First-principles data

formula	symmetry	system	theory	result	experimental value
Al$_3$GaN$_2$P$_2$	Pm	+3% uniaxial strain parallel to [001]	GGA-PBEsol	calculated E$_g$^dir 0.537 eV	-
Pb$_7$S$_3$Se$_4$	R3m	-	optPBE-vdW	calculated E$_g$^dir 0.345 eV	-
BaZrN2O8	P-3m1	-	HSE	calculated E$_g$^dir 4.771 eV	-
VTaMg$_4$As$_6$	Cm	-	HSE	calculated E$_g$^dir 1.141 eV	-
GaIn$_2$ScN$_4$	C2/m	+3% biaxial strain in (010), no Poisson relaxation	DD-RSH-CAM	calculated E$_g$^dir 1.702 eV	-
CsSiS$_3$	P$\bar{1}$	same cell size and shape as CsSiSe$_3$	HISS+SOC	calculated E$_g$^dir 4.186 eV	-
BaSrCa2P2O	I4mm	-	HISS	calculated E$_g$^dir 1.771 eV	-
In4As2PSb	I-4	-	HSE	calculated E$_g$^dir 0.471 eV	-
Sn2ZrSe6	R-3	-1.2% biaxial strain in the (0001) plane	r²SCAN	calculated E$_g$^dir 0.786 eV	-
CuGa3P2S2	P-4m2	-	HSE12	calculated E$_g$^dir 2.342 eV	-
alpha-quartz SiO$_2$	P3$_2$21	strained +4.5% in shear between [1$\bar{1}$00] and [0001]	RS-DDH	calculated E$_g$^dir 10.37 eV	unstrained SiO2 (P42/mnm): optical gap = 8.75 eV (single crystal, 290 K, optical absorption threshold)
MgZnO2	I41/amd	at 2.5 GPa	TPSSh	calculated E$_g$^dir 4.242 eV	MgZnO2 (alloy, P63mc): band gap = 4.5 eV (film)
AgTlTe	P4/nmm	-	HSE	calculated E$_g$^dir 1.581 eV; hole effective mass m$_h$* harmonically averaged over directions 0.407 m0	-
ZnAg$_2$SiS$_4$	I$\bar{4}$	uniaxial strain ∥ [110]: +1.6%, transverse dimensions constant	GGA-PBEsol	calculated E$_g$^dir 1.612 eV	unstrained ZnAg2SiS4 (Pc): optical gap = 3.28 eV
ZnCa$_2$O$_3$	Immm	same cell size and shape as Sr$_2$ZnO$_3$	HSE	calculated E$_g$^dir 3.055 eV	-
HgMgAg$_2$F$_6$	R$\bar{3}$	-	QSGW	calculated E$_g$^dir 5.627 eV	-